{"compound": "molybdenum nickel silicide Mo2NiSi2", "space_group": "P4/mbm", "method": "PET-OMat-S (machine-learned potential)", "elastic constant C44 [GPa]": 121.8, "Poisson's ratio (Hill average)": 0.305, "longitudinal speed of sound in a polycrystal [km/s]": 6.717, "transverse speed of sound in a polycrystal [km/s]": 3.556, "elastic Debye temperature [K]": 497.7}
{"compound": "Ti3In3Al2 intermetallic", "space_group": "P-62m", "method": "SevenNet-l3i5 (machine-learned potential)", "elastic constant C44 [GPa]": 49.90, "Poisson's ratio (Hill average)": 0.323, "longitudinal speed of sound in a polycrystal [km/s]": 4.660, "transverse speed of sound in a polycrystal [km/s]": 2.381, "elastic Debye temperature [K]": 299.3}
{"compound": "hcp strontium", "space_group": "P6_3/mmc", "method": "PET-OMAD-S (machine-learned potential)", "elastic constant C44 [GPa]": 5.99, "Poisson's ratio (Hill average)": 0.276, "longitudinal speed of sound in a polycrystal [km/s]": 2.675, "transverse speed of sound in a polycrystal [km/s]": 1.489, "elastic Debye temperature [K]": 132.2, "lab value": "Sr (Fm-3m): transverse speed of sound = 1.45 km/s, Debye temperature = 148 K (calorimetric, low temperature); Sr (fcc, Fm-3m): longitudinal speed of sound = 2760 m/s (298 K); Sr (α (A1), Fm-3m): Poisson's ratio = 0.28 (298 K)"}
{"compound": "magnesium cadmium lead oxide MgCd3Pb2O8", "space_group": "R-3m", "method": "PET-OMat-S+D3(BJ) (machine-learned potential)", "elastic constant C44 [GPa]": 27.97, "Poisson's ratio (Hill average)": 0.395, "longitudinal speed of sound in a polycrystal [km/s]": 4.537, "transverse speed of sound in a polycrystal [km/s]": 1.891, "elastic Debye temperature [K]": 262.6}
{"compound": "YZr2Cu intermetallic", "space_group": "P4mm", "method": "MACE-MPA-0 (machine-learned potential)", "elastic constant C44 [GPa]": 40.41, "Poisson's ratio (Hill average)": 0.282, "longitudinal speed of sound in a polycrystal [km/s]": 4.345, "transverse speed of sound in a polycrystal [km/s]": 2.393, "elastic Debye temperature [K]": 281.7}
{"compound": "ZrPt2Cu", "space_group": "I4/mmm", "method": "EAM (force field)", "remark": "doubtful: it relaxed to a cell whose proportions differ from the given one's by over 8%", "elastic constant C44 [GPa]": 43.55, "Poisson's ratio (Hill average)": 0.410, "longitudinal speed of sound in a polycrystal [km/s]": 3.786, "transverse speed of sound in a polycrystal [km/s]": 1.479, "elastic Debye temperature [K]": 198.9}
{"compound": "cesium lithium indium chloride Cs2LiInCl6", "space_group": "P-3m1", "method": "PET-OMat-S (machine-learned potential)", "elastic constant C44 [GPa]": 1.25, "Poisson's ratio (Hill average)": 0.327}
{"compound": "strontium calcium nitride Sr7CaN4", "space_group": "R3m", "method": "PET-MAD-S 1.6 (machine-learned potential)", "elastic constant C44 [GPa]": 2.94, "Poisson's ratio (Hill average)": 0.324}
{"compound": "platinum (Pt)", "method": "r2SCAN meta-GGA", "elastic constant C44 [GPa]": 59.52, "Poisson's ratio (Hill average)": 0.410, "longitudinal speed of sound in a polycrystal [km/s]": 4.038, "transverse speed of sound in a polycrystal [km/s]": 1.578, "elastic Debye temperature [K]": 214.3, "lab value": "C44 = 76.5 GPa (fcc), Poisson's ratio = 0.38 (fcc), longitudinal speed of sound = 3.96 km/s (polycrystal, 293 K), transverse speed of sound = 1.7 km/s, Debye temperature = 240 K (calorimetric, low-temperature limit)"}
{"compound": "titanium indium nitride Ti2In2N", "space_group": "R-3m", "method": "MACE-MPA-0 (machine-learned potential)", "elastic constant C44 [GPa]": 38.59, "Poisson's ratio (Hill average)": 0.298, "longitudinal speed of sound in a polycrystal [km/s]": 5.370, "transverse speed of sound in a polycrystal [km/s]": 2.880, "elastic Debye temperature [K]": 375.4}
{"compound": "potassium hexafluoroiodate(V) (KIF6)", "space_group": "R-3", "method": "SevenNet-0 (machine-learned potential)", "remark": "doubtful", "elastic constant C44 [GPa]": 6.68, "Poisson's ratio (Hill average)": 0.392, "longitudinal speed of sound in a polycrystal [km/s]": 2.479, "transverse speed of sound in a polycrystal [km/s]": 1.046, "elastic Debye temperature [K]": 135.8}
{"compound": "Sn3CGe2", "space_group": "I-4m2", "method": "MACE-MPA-0 (machine-learned potential)", "elastic constant C44 [GPa]": 33.97, "Poisson's ratio (Hill average)": 0.323, "Vickers hardness (empirical estimate) [GPa]": 4.304, "longitudinal speed of sound in a polycrystal [km/s]": 4.313, "transverse speed of sound in a polycrystal [km/s]": 2.207, "elastic Debye temperature [K]": 254.2}
{"compound": "iron niobium fluoride FeNbF6", "space_group": "Fm-3m", "method": "DFT (PBEsol)", "elastic constant C44 [GPa]": 13.69, "largest spin moment on one atom [μB]": 3.454, "Poisson's ratio (Hill average)": 0.349, "longitudinal speed of sound in a polycrystal [km/s]": 6.025, "transverse speed of sound in a polycrystal [km/s]": 2.901, "elastic Debye temperature [K]": 385.8}
{"compound": "PtPd2In intermetallic", "space_group": "P4/mmm", "method": "PET-OMAD-S (machine-learned potential)", "elastic constant C44 [GPa]": 75.75, "Poisson's ratio (Hill average)": 0.357, "longitudinal speed of sound in a polycrystal [km/s]": 4.138, "transverse speed of sound in a polycrystal [km/s]": 1.954, "elastic Debye temperature [K]": 261.3}
{"compound": "TaHfWMo", "space_group": "F-43m", "method": "r2SCAN meta-GGA", "elastic constant C44 [GPa]": 58.24, "Poisson's ratio (Hill average)": 0.367, "longitudinal speed of sound in a polycrystal [km/s]": 4.395, "transverse speed of sound in a polycrystal [km/s]": 2.017, "elastic Debye temperature [K]": 261.1}
{"compound": "Ca2AgSi", "space_group": "Fm-3m", "method": "r2SCAN meta-GGA", "elastic constant C44 [GPa]": 38.37, "Poisson's ratio (Hill average)": 0.294, "longitudinal speed of sound in a polycrystal [km/s]": 4.608, "transverse speed of sound in a polycrystal [km/s]": 2.490, "elastic Debye temperature [K]": 287.8}
{"compound": "NiAuPb2", "space_group": "P-3m1", "method": "PET-OMat-S (machine-learned potential)", "elastic constant C44 [GPa]": 27.56, "Poisson's ratio (Hill average)": 0.359, "longitudinal speed of sound in a polycrystal [km/s]": 2.765, "transverse speed of sound in a polycrystal [km/s]": 1.296, "elastic Debye temperature [K]": 154.0}
{"compound": "Sr2CN2F2", "space_group": "P-3m1", "method": "PET-MAD-S 1.6 (machine-learned potential)", "elastic constant C44 [GPa]": 5.23, "Poisson's ratio (Hill average)": 0.401, "longitudinal speed of sound in a polycrystal [km/s]": 4.982, "transverse speed of sound in a polycrystal [km/s]": 2.025, "elastic Debye temperature [K]": 266.2}
{"compound": "yttrium thallium selenide YTlSe3", "space_group": "R3m", "method": "MACE-MPA-0+D3(BJ) (machine-learned potential)", "elastic constant C44 [GPa]": 10.46, "Poisson's ratio (Hill average)": 0.336}
{"compound": "NbPtTl intermetallic", "space_group": "F-43m", "method": "DFT (PBEsol)", "elastic constant C44 [GPa]": 60.23, "Poisson's ratio (Hill average)": 0.350, "longitudinal speed of sound in a polycrystal [km/s]": 4.194, "transverse speed of sound in a polycrystal [km/s]": 2.017, "elastic Debye temperature [K]": 247.4}
{"compound": "RhZnSn intermetallic", "space_group": "F-43m", "method": "DFT (PBEsol)", "elastic constant C44 [GPa]": 28.09, "Drude plasma energy (mean over directions) [eV]": 7.369, "resistivity times mean free path, ρλ (mean over directions) [10⁻¹⁶ Ω m²]": 8.289, "Poisson's ratio (Hill average)": 0.406, "longitudinal speed of sound in a polycrystal [km/s]": 4.260, "transverse speed of sound in a polycrystal [km/s]": 1.696}
{"compound": "Ti2TaMo2 intermetallic", "space_group": "R-3m", "method": "EAM (force field)", "elastic constant C44 [GPa]": 59.71, "Poisson's ratio (Hill average)": 0.313, "longitudinal speed of sound in a polycrystal [km/s]": 5.315, "transverse speed of sound in a polycrystal [km/s]": 2.775, "elastic Debye temperature [K]": 360.1}
{"compound": "ScTiMn4", "space_group": "F-43m", "method": "DFT (PBEsol)", "elastic constant C44 [GPa]": 48.54, "largest spin moment on one atom [μB]": 0.428, "Poisson's ratio (Hill average)": 0.401, "longitudinal speed of sound in a polycrystal [km/s]": 6.222, "transverse speed of sound in a polycrystal [km/s]": 2.527, "elastic Debye temperature [K]": 364.1}
{"compound": "PtAuIn2 intermetallic", "space_group": "P-3m1", "method": "PET-OMat-S (machine-learned potential)", "elastic constant C44 [GPa]": 24.69, "Poisson's ratio (Hill average)": 0.361}